Calculated properties

[r²SCAN+rVV10] tetragonal CaMgBi (P4/nmm, No. 129): formation energy = -0.58 eV per atom
[PBE0] orthorhombic RaCaDy₄O₈ (Pmc2₁, No. 26) (remark: 4f levels left out): calculated least direct gap = 5.78 eV, calculated band gap with spin-orbit coupling = 5.74 eV
[r²SCAN] monoclinic Zr₈O₃N₂ (C2/m, No. 12): phonon-limited resistivity at 300 K along the best direction in r2SCAN = 83.70 μΩ cm
[r²SCAN] tetragonal NdPd₂Sn₂ (P4/nmm, No. 129), (100) surface: work function = 4.17 eV
[r²SCAN] monoclinic BaSr₃Zr₄Se₁₂ (Pm, No. 6): shear modulus = 27 GPa, Young's modulus = 69 GPa
[r²SCAN] tetragonal AgCuZnSiTe₄ (I-4, No. 82): formation energy = -0.21 eV per atom
[r²SCAN] Mg2TeSe (P-4m2): lattice thermal conductivity along a at 300 K by the Boltzmann equation in r2SCAN = 15.68 W/(m K), lattice thermal conductivity along b at 300 K by the Boltzmann equation in r2SCAN = 15.68 W/(m K), lattice thermal conductivity along c at 300 K by the Boltzmann equation in r2SCAN = 12.74 W/(m K), free path beyond which half of the heat is carried at 300 K by the Boltzmann equation in r2SCAN = 100.6 nm, mean lattice thermal conductivity with one isotope of each element at 300 K by the Boltzmann equation in r2SCAN = 15.70 W/(m K), share of the heat-carrying phonons' scattering that is by four-phonon collisions at 300 K by the Boltzmann equation in r2SCAN = 15.6 %
[derived from AMSET without the carriers' screening of phonons (r²SCAN's bands fitted to HSE06's, with spin-orbit coupling), and from the phonons' Boltzmann equation (r²SCAN+rVV10)] monoclinic PS₂ (P2₁, No. 4): peak figure of merit with electrons at 600 K for the lattice scaled from 300 K = 0.528
[Boltzmann equation in r²SCAN+rVV10, with S's mass set to 79] monoclinic AgZnGaS₃ (Cm, No. 8), temperature: 300, mass of: S, mass: 79.0: share of the lattice thermal conductivity that is tunnelling between modes at 300 K by the Boltzmann equation in r2SCAN, with one element's mass changed = 4.12 %, share of the heat-carrying phonons' scattering that is by four-phonon collisions at 300 K by the Boltzmann equation in r2SCAN, with one element's mass changed = 25.5 %, free path beyond which half of the heat is carried at 300 K by the Boltzmann equation in r2SCAN, with one element's mass changed = 52.5 nm, lattice thermal conductivity along a at 300 K by the Boltzmann equation in r2SCAN, with one element's mass changed = 2.46 W/(m K), lattice thermal conductivity along b at 300 K by the Boltzmann equation in r2SCAN, with one element's mass changed = 3.26 W/(m K), lattice thermal conductivity along c at 300 K by the Boltzmann equation in r2SCAN, with one element's mass changed = 2.41 W/(m K)
[r²SCAN] hexagonal CaCuP (P6₃/mmc, No. 194): formation energy = -1.00 eV per atom
[HSE] monoclinic LiMnCl₃ (C2/m, No. 12): frequency of the strongest Raman line in HSE06 = 235 cm⁻¹, scattering efficiency of the strongest Raman line above 50 cm⁻¹ in HSE06 = 25.6 10⁻⁹ per cm and steradian, scattering efficiency of all the Raman lines above 50 cm⁻¹, longitudinal ones aside, in HSE06 = 100.3 10⁻⁹ per cm and steradian, share of the strongest Raman line in the spectrum's area, in HSE06 = 26 %, highest vibration at Γ, without the longitudinal shift, in HSE06 = 297 cm⁻¹
[r²SCAN] hexagonal ErMgAg (P-62m, No. 189): volume = 22.8 Å³ per atom
[r²SCAN] Hf2CO (R-3m), (0001) surface: surface energy = 1.10 J/m²
[r²SCAN] CrCoSi (Pnma): free path beyond which half of the heat is carried at 300 K by the Boltzmann equation in r2SCAN = 93.0 nm, share of the heat-carrying phonons' scattering that is by four-phonon collisions at 300 K by the Boltzmann equation in r2SCAN = 2.0 %, rise in the lattice thermal conductivity in r2SCAN at 300 K with one isotope of each element = 1.02 %
[r²SCAN+rVV10] sulvanite-type Cu₃VTe₄: formation energy = -0.28 eV per atom
[r²SCAN] BaGe5 (Imma): formation energy = -0.19 eV per atom
[r²SCAN+rVV10] tetragonal Li₂HgSiTe₄ (I-42m, No. 121): magnetic moment = 0.00 μB per atom
[r²SCAN] triclinic Ti₁₁O₁₈ (P1, No. 1), wavelength: 633, thickness: 10: contrast of the reflectance between polarisations at 633 nm = 10 points
[r²SCAN, with independent particles] Bi3Te4 (R-3m), gap: HSE06, wavelength: 215, period: 100, width: 30, height: 150: film's refractive index n at 215 nm = 0.89, film's extinction coefficient k at 215 nm = 1.16
[rev-vdW-DF2] monoclinic AsTe₂ (C2, No. 5): calculated band gap = 0.00 eV
[HSE] tetragonal Sc₂IrO₆ (P4₂/mnm, No. 136): calculated band gap = 1.52 eV
[r²SCAN] CdCr₂S₄ thiospinel: largest atomic moment = 2.81 μB, magnetisation = 0.51 T, lead of parallel spins over the best other order = 13 meV per magnetic atom; vs experimental value: ordered moment = 3 μB (normal cubic spinel, single crystal, for Cr, 2 K, SQUID magnetometry), saturation moment per atom = 0.86 μB (spinel)
[r²SCAN] Li4Ge3SiO10 (P1): formation energy = -2.21 eV per atom
[r²SCAN] orthorhombic TiIrGe (Pnma, No. 62): volume = 15.2 Å³ per atom
[r²SCAN+rVV10] monoclinic MgPd₃As (C2/m, No. 12): volume = 15.4 Å³ per atom
[r²SCAN with independent particles and HSE06's gap, at 589 nm] ilmenite-type MgSnO₃ (R-3, No. 148), gap: HSE06, wavelength: 589, thickness: 500: refractive index at 589 nm, if that lies below the direct gap = 1.87, birefringence at 589 nm, if that lies below the direct gap = 0.042
[HSE] cubic La₂CdO₄ (Fd-3m, No. 227): calculated band gap = 3.43 eV
[HSE] Na4Mn5O12 (C2): calculated least direct gap = 3.13 eV
[DD-r²SCANH with spin-orbit coupling] tetragonal Pb₂IClF₂ (P4/nmm, No. 129): calculated band gap = 3.21 eV
[r²SCAN] orthorhombic Y₃Ni₂Ga₇ (Cmmm, No. 65): density = 6.61 g/cm³, energy above competing phases = 25 meV/atom, cohesive energy = 4.13 eV/atom, states at Fermi level = 0.44 per eV per atom
[r²SCAN+rVV10] Ba6ZrO8 (Fm-3m): volume = 20.6 Å³ per atom
[r²SCAN] Ho2Pt2Cd3 (Cmmm): shear modulus = 25 GPa, Young's modulus = 68 GPa